Computed values

RbK2NaBr4 in P2/m | r2SCAN | lowest optical phonon frequency at Γ (imaginary shown as negative): 39.51 1/cm | orientationally averaged electronic relative permittivity εr,∞: 2.495 | n∞ (orientational average): 1.580
TiNi2Al9 in P-1 | MEAM (force field) | volume: 14.9 Å3/atom
CdHg3ZnS5 in R3m, at 1.5 gigapascals | PBEsol | volume: 23.4 Å3/atom
L12-ordered Ni3Co | EAM (force field) | volume: 11.0 Å3/atom
TlAlPAs in P-4m2 | PBEsol | calculated Eg^dir: 0.186 eV
LaIrRh in Imma | r2SCAN | volume: 18.9 Å3/atom
SiWCN in P3m1 | PBEsol | directionally averaged resistivity–mean free path product: 10.59 10⁻¹⁶ Ω m² | (ρλ)_ab: 8.957 10⁻¹⁶ Ω m² | ρλ figure of merit for c-axis transport: 16.68 10⁻¹⁶ Ω m² | Poisson's ratio (Voigt–Reuss–Hill average): 0.293 | vL (polycrystal): 6.843 km/s | transverse sound velocity vt of the polycrystalline aggregate: 3.705 km/s
Ti3Fe2Ga in P4/mmm | r2SCAN | unit-cell edge length a: 2.936 angstrom | c: 9.483 angstrom | density: 6.603 g cm⁻³ | mean nearest-neighbour distance: 2.578 angstrom
AlB2N3 in P6_3mc | HSE06 | calculated bandgap energy: 5.24 eV
CdCN2 in R-3m | r2SCAN | volume: 13.2 Å3/atom [experiment: volume 13.10 Å³/atom (diffraction)]
W5VN6 in P-6m2 | HSE06 | E_form: -0.25 eV per atom
ZrMo2NbN4 in P4/mmm | PBEsol | volume: 10.5 Å3/atom
CdZnGe2Bi4 in I-4 | r²SCAN+SOC | volume: 33.6 Å3/atom
Y2NiAg in Amm2 | PBEsol | E_form: -0.33 eV per atom
Se2S in C2, under biaxial strain of +2.4% in the (010) plane, other dimensions fixed | HSE06+D3(BJ) | calculated bandgap energy: 1.91 eV
CsKScBiTe4 in P2/m | SCAN | E_form: -1.03 eV per atom
AgInGeSe4 in I-4, [001] axis strained uniaxially by +1% | MACE-MPA-0 (machine-learned potential) | elastic strain energy: 0.242 meV/atom | longitudinal stress in uniaxial tension (+) or compression (−): 0.289 GPa
In2GaAl2N5 in I-4m2 | PBEsol | volume: 12.5 Å3/atom
CdSnGeZnS4 in Pm | GW (G0W0@r²SCAN) (remark: doubtful: differences from other cells or methods may come from unequal k-meshes, smearings or other settings) | calculated bandgap energy: 1.51 eV
CdHg6Se5Te2 in R3m | N12 | lowest optical phonon frequency at Γ (imaginary shown as negative): 13.40 1/cm
Mn3HgS2Se2 in R3m | SevenNet-0 (machine-learned potential) (remark: not the ground state) | lowest optical phonon frequency at Γ (imaginary shown as negative): 25.53 1/cm
Hf3NbC4 in Pm-3m | MS-PBEl | density of states N(E) averaged over approximately EF ± 0.2 eV: 0.189 states/eV per atom
MgAu2SnTe4 in I-4 | SevenNet-l3i5 (machine-learned potential) | lowest optical phonon frequency at Γ (imaginary shown as negative): 24.61 1/cm
Sr2FeO2F2 in I4/mmm, [110] axis strained uniaxially by -3.6% | PBEsol (remark: doubtful) | volume: 13.8 Å3/atom
K2NaLiTe2 in P-4m2 | AK13 | hole effective mass mh* harmonically averaged over directions: 1.578 mₑ
Nb6C2ON3 in Cm, +2.4% biaxial strain parallel to (001) | SevenNet-l3i5 (machine-learned potential) (remark: without LO-TO splitting) | highest Γ-point phonon frequency: 663 1/cm
cubic scandium trifluoride | vdW-DF-cx | calculated bandgap energy: 6.16 eV
YZnP in P-6m2 | SevenNet-0 (machine-learned potential) | lowest optical phonon frequency at Γ (imaginary shown as negative): -89.37 1/cm
K3TaSeTe3 in R3m, [1-100] axis strained uniaxially by +0.8% | DD-r²SCANH | calculated bandgap energy: 2.76 eV
MgGaAlS2Te2 in P1 | DSH | calculated bandgap energy: 3.17 eV
YScIn2N4 in C2/m | LDA (remark: doubtful) | hole effective mass mh* harmonically averaged over directions: 0.406 mₑ
Mn3HgS3Te in Pmm2 | PBEsol (remark: not the ground state) | net spin moment: 1.80 μB per atom